First-principles data

Within GFN1-xTB (tight binding), GaAl2P3 (gallium aluminum phosphide) in #156 (-2.4% uniaxial strain along [0001]) is found to have a strain-induced change in total energy of 4.567 meV atom⁻¹ and a stress along the uniaxial loading direction (positive for tension) of -2.905 GPa. ZnHgIn2F10 (zinc mercury indium fluoride) in #2 was studied in r²SCAN, where its maximum zone-centre phonon frequency ω_max of the modelled cell equals 571.0 1/cm. Within GGA-PBEsol, Si4C3Ge in #25 (+2% biaxial strain in the (001) plane) is found to have a volume of 13 A^3/atom. Within GGA-PBEsol, Tl2HgSiSe4 in #121 (+3.6% shear strain between [110] and [001]) (remark: without LO-TO splitting) is found to have a highest Γ-point phonon frequency of 386 1/cm. Fe2As2O7 in #12 was studied in vdW-DF-cx, where its DOS near E_F (about ±0.4 eV) equals 0.471 states/eV per atom, its spin polarisation of the electronic states near the Fermi level equals -88.47 % and its maximum site-projected spin moment equals 3.730 μ_B. HIrSSe in #160 was studied in vdW-DF2, where its average electron effective mass equals 0.47 mₑ. Within r²SCAN, CoAlF6 (cobalt aluminum fluoride) in #148 (remark: doubtful: the run may have ended in a false, metastable or unconverged electronic or spin state) is found to have a lowest zone-center optical phonon frequency (negative if imaginary) of -633.8 1/cm. In2Al2PBi3 in R3m was studied in GGA-PBEsol, where its DOS near E_F (about ±0.2 eV) equals 0.126 states/eV per atom, its polycrystalline shear modulus in the Voigt-Reuss-Hill approximation equals 17.76 GPa, its E_VRH equals 46.90 GPa, its second-order elastic constant C11 equals 67.36 GPa, its second-order elastic constant C12 equals 32.00 GPa and its second-order elastic constant C13 equals 27.68 GPa. Within HSE, Ti3GaB (titanium gallium boride) in #221 is found to have a maximum zone-centre phonon frequency ω_max of the modelled cell of 747.9 1/cm. Within EAM (force field), Ti4MoCu3 in P4/mmm is found to have a bulk elastic modulus of 124 GPa. Within GFN1-xTB (tight binding), B2NP in #115 (+2.4% biaxial strain in the (001) plane) is found to have a volume of 9 A^3/atom. Within HSEsol, Mg2HgZn2S5 (magnesium mercury zinc sulfide) in #160 (on the lattice of Mg2HgZn2Se5) is found to have a theoretical E_g of 1.6 eV. Within r²SCAN, Mg2SeTe in #122 is found to have a volume of 30 A^3/atom. Within HSE, YInS2 (yttrium indium sulfide) in #166 is found to have a theoretical minimum vertical band gap of 2.777 eV and a harmonic average of the effective mass of holes over crystal directions of 0.298 mₑ. Cd2Hg3STe4 in #8 (-1.6% uniaxial strain along [010]) was studied in PET-MAD-S 1.6+D3(BJ) (machine-learned potential) (remark: without LO-TO splitting), where its highest Γ-point phonon frequency equals 255 1/cm. TiWN2 (titanium tungsten nitride) in #141 was studied in SevenNet-l3i5 (machine-learned potential), where its volume equals 10 A^3/atom. the La-Cu-Ga compound LaCu2Ga2 in #139 was studied in HSE, where its DOS near E_F (about ±0.2 eV) equals 0.422 states/eV per atom. Within MACE-MPA-0 (machine-learned potential), HfPdCuGa in F-43m is found to have a polycrystalline shear modulus in the Voigt-Reuss-Hill approximation of 17.27 GPa, an E_VRH of 49.75 GPa, a second-order elastic constant C11 of 140.4 GPa, a second-order elastic constant C12 of 136.4 GPa, a second-order elastic constant C44 of 48.38 GPa and an isotropic Poisson ratio (VRH) of 0.440. Within HSE, Ba4SbCl5 in #71 is found to have a formation energy from the elements of -2.4 eV atom⁻¹. the Sr-Pt-Zn compound SrPtZn2 in #166 (on the lattice of SrPtAl2) was studied in r2SCAN+SOC, where its DOS near E_F (about ±0.2 eV) equals 0.443 states/eV per atom and its average band velocity magnitude at E_F equals 6.045 10⁵ m/s. Zn3SeTe2 in #119 was studied in GGA-PBEsol, where its average electron effective mass equals 0.08 mₑ. LiMgTeI in R3m was studied in LDA, where its volume equals 32 A^3/atom. Within GGA-PBEsol, Pt2Mo-type MoNi2 is found to have a DOS near E_F (about ±0.2 eV) of 0.719 states/eV per atom, an average band velocity magnitude at E_F of 3.822 10⁵ m/s, a ħω_p (directional average) of 5.398 eV and a mean ρ_0 × λ over crystal directions of 8.030 10⁻¹⁶ Ω m². CaPd2PSb in #107 was studied in GGA-PBEsol, where its resistivity–mean free path product in the basal plane equals 17.34 10⁻¹⁶ Ω m², its ρ_0λ along c equals 11.86 10⁻¹⁶ Ω m², its isotropic Poisson ratio (VRH) equals 0.364, its polycrystalline longitudinal elastic wave velocity v_l equals 4.441 km/s, its v_t (polycrystal) equals 2.054 km/s and its elastic Debye temperature θ_D equals 257.3 K. NaAlSe2 in I4/mcm was studied in optB88-vdW, where its volume equals 23 A^3/atom. Experimentally, NaAlSe2 (C2/c) has a volume of 24.88 Å³/atom (diffraction). Within r²SCAN, W2MoGeC4 in P3m1 (-1% biaxial strain in the (11-20) plane) is found to have a lowest zone-center optical phonon frequency (negative if imaginary) of 55.64 1/cm. Within GGA-PBEsol, TaZn in P4/mmm is found to have a resistivity–mean free path product in the basal plane of 8.081 10⁻¹⁶ Ω m², a ρ_0λ along c of 21.89 10⁻¹⁶ Ω m², an isotropic Poisson ratio (VRH) of 0.302, a polycrystalline longitudinal elastic wave velocity v_l of 4.588 km/s, a v_t (polycrystal) of 2.443 km/s and an elastic Debye temperature θ_D of 326.1 K. Y2AsTe in #166 was studied in r²SCAN, where its lowest zone-center optical phonon frequency (negative if imaginary) equals 119.5 1/cm. Within mTASK, BaInSiH in #156 is found to have an average electron effective mass of 0.28 mₑ. the Ta-Ru compound TaRu3 in #221 was studied in WC, where its DOS near E_F (about ±0.2 eV) equals 1.102 states/eV per atom and its average band velocity magnitude at E_F equals 4.884 10⁵ m/s. Within GGA-PBEsol, BaTeI in #71 is found to have a volume of 42 A^3/atom. Within HSE, Hf3NbC2N2 in Pmm2 (remark: doubtful: it includes the strain energy of another functional's geometry) is found to have a formation energy from the elements of -1.4 eV atom⁻¹.